Q: What does DFT (PBEsol) give for the (100) facet of Ga₅As₃Sb₂ [I4̄m2] (6.2 Å thick film)?
A: The computed bandgap energy is 0.00 eV.
When GaAs0.6Sb0.4 (alloy, F-43m) is measured, the band gap is 0.95 eV (298 K, E0 transition; flash-evaporated films and bulk samples, optical measurement).

Task: estimate the r²SCAN+D3(BJ) result for a neutral Te interstitial in HfZrTa2Te8 [P-3m1] (36-atom cell, from the pure elements) (remark: doubtful: the cells may differ in a second way, such as a distortion that only some of them made, so their differences needn't come from the stated change).
Answer: defect formation energy 1.71 eV

Task: estimate the r2SCAN meta-GGA result for LiFeMoO4Cl [P21/m].
Answer: maximum spin magnetic moment on a single atom 3.474 Bohr magnetons

Q: What does SG4 give for Ta4Mo2ZnGa3 [Amm2] (remark: doubtful: the cell and its end members may not have kept one structure)?
A: The ΔH_mix relative to Ta₂MoGa₂ (P4/mbm) and Ta₂MoZn₂ (P4/mbm) is -25.55 meV/atom.

Q: What does DFT (PBEsol) give for HgAg₂GeS₂Te₂ [Fmm2] (remark: without LO-TO splitting)?
A: The highest-frequency Γ mode without LO–TO splitting is 318 cm⁻¹.

Task: estimate the r2SCAN meta-GGA result for Ti substituting for Sc in a sheet of ScSe2 (1 in 12).
Answer: EA 5.08 eV

Task: estimate the OFR2 result for Pb₂Pd [I4/mcm].
Answer: DOS within ~0.4 eV of EF 0.460 states/eV per atom

Task: estimate the r2SCAN meta-GGA result for the (101̄0) facet of RhSr₆Sb₂ [P6̄2m] (7.5 Å thick film).
Answer: DOS within ~0.2 eV of EF 0.589 states/eV per atom

Task: estimate the r2SCAN meta-GGA result for Va_Al× (site 1 of 4) in Al₄In₂P₅Sb [P3m1] (36-atom simulation cell, with respect to the elemental phases).
Answer: defect formation energy 2.25 eV

Q: What does DFT (PBEsol) give for Pt substituting for Co in Nb2Fe3Co [R-3m] (1 in 4)?
A: The DOS within ~0.4 eV of EF is 1.273 states/eV per atom, the spin polarisation near the Fermi level is 1.62 %, the total spin magnetic moment of the cell is 11.62 Bohr magnetons and the maximum spin magnetic moment on a single atom is 1.167 Bohr magnetons.

Task: estimate the r2SCAN meta-GGA result for the (112̄0) facet of Al₃Rh [P6₃/mmc] (10.6 Å thick film).
Answer: surface energy γ 1.31 J m⁻²

Task: estimate the PET-OMAD-S (machine-learned potential) result for SnPbMgSe₃ [P3m1].
Answer: volume per atom 25.0 Å³/atom

Q: What does DFT (PBEsol) give for AuTlI₆ [C2/m]?
A: The CBM effective mass is 0.23 m0.

Q: What does DFT (PBEsol) give for a sheet of In2GaV3C3Ge3?
A: The ΔEf is 0.29 eV atom⁻¹.

Task: estimate the HSE06 hybrid DFT result for the (100) facet of Cs₃H₂F [I4/mmm] (10.8 Å thick film).
Answer: computed minimum direct band gap 2.709 eV

Q: What does DFT (PBEsol) give for the (110) facet of La₂H₅ [I4₁/amd] (5.8 Å thick film)?
A: The slab thickness d between the centres of the outermost atoms is 4.009 Å and the shortest interatomic distance d_min is 2.238 Å.

Task: estimate the HSE06 hybrid DFT result for Se_S in AgCNS [Pnnm] (Se doping level: 12.5%).
Answer: computed largest gap near EF 3.336 eV and computed E_gap (HOMO-LUMO) 3.336 eV
In experiments on AgCNS (C2/c), the band gap is 3.4 eV (powder, nanostructure, diffuse reflectance).

Task: estimate the PET-MAD-S 1.6 (machine-learned potential) result for Al_Ga in GaNi₅Ir₂ [Fmmm] (sublattice concentration 1/4).
Answer: ΔE_sub -0.56 eV

Task: estimate the HSE06 hybrid DFT result for Ti₂HfScSb₂ [I4mm] (remark: doubtful: it includes the strain energy of another functional's geometry).
Answer: ΔEf -0.71 eV atom⁻¹

Task: estimate the HSE06 hybrid DFT result for a neutral N-on-C antisite in Hf4CN3 [P4/mmm] (32-atom cell).
Answer: DOS within ~0.4 eV of EF 0.229 states/eV per atom

Task: estimate the SCAN+rVV10 result for a neutral Ca-on-Mg antisite in Rb2CaMgBi2 [P-4m2] (24-atom cell, from the pure elements) (remark: doubtful: it includes the strain energy of another functional's geometry).
Answer: defect formation energy -0.64 eV

Task: estimate the vdW-DF-cx result for K3Sb2 [C2/c] (remark: doubtful: it includes the strain energy of another functional's geometry).
Answer: ΔEf -0.49 eV atom⁻¹

Task: estimate the r²SCAN+SOC result for Bᵢ× in Mo₂W₄NbTa [P4̄m2] (32-atom supercell).
Answer: DOS within ~0.4 eV of EF 0.419 states/eV per atom

Task: estimate the DFT (PBEsol) result for KCsSiF₆ [F4̄3m].
Answer: crystal density 3.331 g/cm³, mean nearest-neighbour distance 2.008 Å, length of lattice vector a 8.556 Å, avg. distance from K to its 12 NNs 3.055 Å and avg. distance from Cs to its 12 NNs 3.055 Å